DFT results

B2 nickel monoaluminide (space group Pm3̄m), +1% strain applied along the [110] axis
functional: optB88-vdW
remark: without LO-TO splitting
highest Γ-point phonon frequency: 284 cm-1

ordered HfPtZn₀.₅Hg₀.₅ (space group C2/m)
functional: HSE06
remark: without LO-TO splitting
highest Γ-point phonon frequency: 204 cm-1

As₂BaTe₄ (space group R3̄m)
functional: r²SCAN+rVV10
remark: without LO-TO splitting
highest Γ-point phonon frequency: 194 cm-1

Sc6Sb2PS3 (space group C2/m)
functional: PBEsol
remark: without LO-TO splitting
highest Γ-point phonon frequency: 320 cm-1

barium disilicide (space group P4₃32)
functional: PBEsol+D3(BJ)-ATM+SOC
remark: without LO-TO splitting
highest Γ-point phonon frequency: 394 cm-1
expt.: BaSi2 (orthorhombic, Pnma): highest zone-centre phonon = 486 cm⁻¹ (film, Raman microscopy)

sodium tin bromide (space group Cmc2₁)
functional: rVV10
remark: without LO-TO splitting
highest Γ-point phonon frequency: 181 cm-1

zirconium tetrafluoride (space group Fddd), fixed PtF₄ cell
functional: PBEsol
remark: without LO-TO splitting
highest Γ-point phonon frequency: 539 cm-1

Al₂BaC₂ (space group P3̄m1)
functional: PBEsol
remark: without LO-TO splitting
highest Γ-point phonon frequency: 540 cm-1